With DFT-PBEsol, we obtain for Ba10P5ClBr4 [R-3m] a density of 4.386 g/cm³, a mean nearest-neighbour distance of 3.224 angstrom, a cell length a of 4.624 angstrom, a c of 115.5 angstrom and an average nearest-neighbor distance at the 6-coordinate P site of 3.150 angstrom.

With DFT-PBE, we obtain for HgZn6Te7 [R3m] a density of 5.779 g/cm³, a mean nearest-neighbour distance of 2.686 angstrom, a cell length a of 4.415 angstrom, a c of 75.89 angstrom and an average nearest-neighbor distance at the 4-coordinate Zn site of 2.689 angstrom.

Calculations on AlCo8W3 [R3m] with DFT-PBE yield a density of 12.07 g/cm³, a mean nearest-neighbour distance of 2.454 angstrom, a cell length a of 4.672 angstrom, a c of 22.92 angstrom and an average nearest-neighbor distance at the 16-coordinate W site of 2.770 angstrom.

With DFT-PBE, we obtain for PtMgAs2 [R3m] a density of 6.231 g/cm³, a mean nearest-neighbour distance of 2.450 angstrom, a cell length a of 4.197 angstrom, a c of 19.35 angstrom and an average nearest-neighbor distance at the 4-coordinate Pt site of 2.447 angstrom.

Calculations on Al2CaSi2 [P4mm] with DFT-PBEsol yield a density of 2.134 g/cm³, a mean nearest-neighbour distance of 2.615 angstrom, a cell length a of 4.058 angstrom, a c of 7.098 angstrom and an average nearest-neighbor distance at the 10-coordinate Al site of 2.841 angstrom.

With DFT-PBEsol, we obtain for PbHfBa2O6 [I4/m] a density of 8.434 g/cm³, a mean nearest-neighbour distance of 2.220 angstrom, a cell length a of 5.929 angstrom, a c of 8.472 angstrom and an average nearest-neighbor distance at the 6-coordinate Hf site of 2.068 angstrom.

With DFT-PBE, we obtain for TiCu2Al [P4/mmm] a density of 5.956 g/cm³, a mean nearest-neighbour distance of 2.663 angstrom, a cell length a of 4.005 angstrom, a c of 3.510 angstrom and an average nearest-neighbor distance at the 8-coordinate Cu site of 2.663 angstrom.

Calculations on B2NP [Ima2] with DFT-PBE yield a density of 3.120 g/cm³, a mean nearest-neighbour distance of 1.702 angstrom, a cell length a of 5.820 angstrom, a b of 5.886 angstrom and a c of 8.277 angstrom.

With DFT-PBE, we obtain for ZrHfO4 [P4/mmm] a density of 8.322 g/cm³, a mean nearest-neighbour distance of 2.209 angstrom, a cell length a of 3.611 angstrom, a c of 5.107 angstrom and an average nearest-neighbor distance at the 8-coordinate Hf site of 2.208 angstrom.

In the lab, PtAl2 (Fm-3m) shows a density of 7.963 g/cm³ (X-ray) and a = 5.922 Å (cubic). Calculations on fluorite-type PtAl2 [Fm-3m] with DFT-PBEsol yield a density of 8.034 g/cm³, a mean nearest-neighbour distance of 2.557 angstrom, a cell length a of 5.905 angstrom and an average nearest-neighbor distance at the 4-coordinate Al site of 2.557 angstrom.

With DFT (LDA), we obtain for CaFCl [F-43m] a density of 2.865 g/cm³, a mean nearest-neighbour distance of 2.611 angstrom, a cell length a of 6.029 angstrom and an average nearest-neighbor distance at the 8-coordinate Ca site of 2.611 angstrom.

When AgBiSe2 (room-temperature phase, hexagonal, P-3m1) is measured, the density is 7.94 g/cm³ (298 K, X-ray). With DFT-PBEsol, we obtain for silver bismuth diselenide [P3m1] a density of 6.497 g/cm³, a mean nearest-neighbour distance of 2.648 angstrom, a cell length a of 4.743 angstrom, a c of 6.228 angstrom and an average nearest-neighbor distance at the 4-coordinate Bi site of 2.758 angstrom.

In the lab, Ge3N4 (P63/m) shows a = 8.028, c = 3.077 Å (β). In the lab, Ge3N4 (hexagonal) shows a density of 5.25 g/cm³ (powder, 298 K). With DFT-PBE, we obtain for β-germanium(IV) nitride [P6_3/m] a density of 5.146 g/cm³, a mean nearest-neighbour distance of 1.849 angstrom, a cell length a of 8.106 angstrom, a c of 3.106 angstrom and an average nearest-neighbor distance at the 4-coordinate Ge site of 1.852 angstrom.

With rev-vdW-DF2, we obtain for HfMoTe4 [P-6m2] a density of 7.909 g/cm³, a mean nearest-neighbour distance of 2.813 angstrom, a cell length a of 3.690 angstrom, a c of 13.97 angstrom and an average nearest-neighbor distance at the 6-coordinate Hf site of 2.864 angstrom.

With DFT-PBE, we obtain for Zr2PbCaO6 [P4/mmm] a density of 6.064 g/cm³, a mean nearest-neighbour distance of 2.240 angstrom, a cell length a of 4.158 angstrom, a c of 8.326 angstrom and an average nearest-neighbor distance at the 6-coordinate Zr site of 2.080 angstrom.

With DFT-PBEsol, we obtain for BAlNSb [Pmc2_1] a density of 4.211 g/cm³, a mean nearest-neighbour distance of 1.858 angstrom, a cell length a of 3.470 angstrom, a b of 8.322 angstrom, a c of 4.740 angstrom and an average nearest-neighbor distance at the 2-coordinate Sb site of 2.470 angstrom.

In experiments on Ni (Fm-3m), the density is 8.8 g/cm³ and a = 3.524 Å (cubic). Calculations on nickel [Fm-3m] with DFT-PBE yield a density of 8.948 g/cm³, a mean nearest-neighbour distance of 2.488 angstrom, a cell length a of 3.519 angstrom and an average nearest-neighbor distance at the 12-coordinate Ni site of 2.488 angstrom.

Experiment gives FeTe2 (Pnnm) a density of 8.094 g/cm³ (frohbergite, X-ray) and a = 5.29, b = 6.27, c = 3.86 Å (on the paper's own axes). Calculations on marcasite iron ditelluride with DFT-PBEsol yield a density of 8.451 g/cm³, a mean nearest-neighbour distance of 2.515 angstrom, a cell length a of 5.174 angstrom, a b of 6.162 angstrom, a c of 3.834 angstrom and an average nearest-neighbor distance at the 4-coordinate Te site of 2.623 angstrom.

Calculations on InLi2LaO4 [C2/m] (at 10 GPa) with DFT-PBEsol yield a density of 6.099 g/cm³, a mean nearest-neighbour distance of 2.079 angstrom and an average nearest-neighbor distance at the 6-coordinate In site of 2.183 angstrom.

Measurements on BiOBr (P4/nmm) find a density of 8.082 g/cm³ (tetragonal, E0_1 type) and a = 3.926, c = 8.103 Å (PbFCl type, 298 K). With PBE+D3(BJ), we obtain for tetragonal bismuthyl bromide [P4/nmm] a density of 8.059 g/cm³, a mean nearest-neighbour distance of 2.620 angstrom, a cell length a of 3.937 angstrom, a c of 8.108 angstrom and an average nearest-neighbor distance at the 17-coordinate Br site of 3.599 angstrom.

Calculations on CoCuAl2 [P4/mmm] with DFT-PBEsol yield a density of 6.076 g/cm³, a mean nearest-neighbour distance of 2.477 angstrom, a cell length a of 2.841 angstrom, a c of 5.975 angstrom and an average nearest-neighbor distance at the 8-coordinate Co site of 2.450 angstrom.

With DFT-PBEsol, we obtain for MnCrSb2 [Pnnm] a density of 7.670 g/cm³, a mean nearest-neighbour distance of 2.677 angstrom, a cell length a of 5.545 angstrom, a b of 6.884 angstrom, a c of 3.976 angstrom and an average nearest-neighbor distance at the 6-coordinate Sb site of 2.681 angstrom.

With DFT-PBE, we obtain for InAuSb2 [R3m] a density of 6.979 g/cm³, a mean nearest-neighbour distance of 2.747 angstrom, a cell length a of 4.540 angstrom, a c of 22.20 angstrom and an average nearest-neighbor distance at the 4-coordinate Au site of 2.718 angstrom.

With DFT-PBE, we obtain for HfGe2SiO8 [P3] a density of 3.333 g/cm³, a mean nearest-neighbour distance of 1.716 angstrom, a cell length a of 5.402 angstrom, a c of 9.458 angstrom and an average nearest-neighbor distance at the 4-coordinate Hf site of 1.937 angstrom.